Computed values

According to DFT-PBE, monoclinic NbPt3SSe7 in Pm, #6 (remark: doubtful: it includes the strain energy of another functional's geometry) has an E_form of -0.42 eV/atom.
According to revPBE+D3(BJ), a 2D sheet of gold monochloride has a conduction-band effective mass of 4.79 m_e.
At the DFT-PBE level, rutile germanium oxide (under biaxial strain of -3% in the (001) plane) shows a softest optical mode frequency at q = 0 (negative if unstable) of 147.3 cm^-1, an ε∞ (isotropic average) of 4.435 and a directionally averaged long-wavelength refractive index of 2.106. As measured, unstrained GeO2 (P42/mnm) has an electronic permittivity of 4.4 (along c). As measured, unstrained GeO2 (tetragonal, rutile, P42/mnm) has a refractive index of 2.05.
According to MS2, Ga3AlP4 in Cm has a direction-averaged hole mass mh (harmonic mean) of 0.271 m_e.